Computed values

compound	space group	measured	theory	V/N [Å³ per atom]
double perovskite Ba₂CaWO₆	Fm3̄m, #225	Ba2CaWO6 (I4/m): volume = 14.76 Å³/atom (diffraction)	DFT (PBEsol)	14.6
Ca2Ni2Ga	C2/m	-	PET-OMat-S (machine-learned potential)	19.5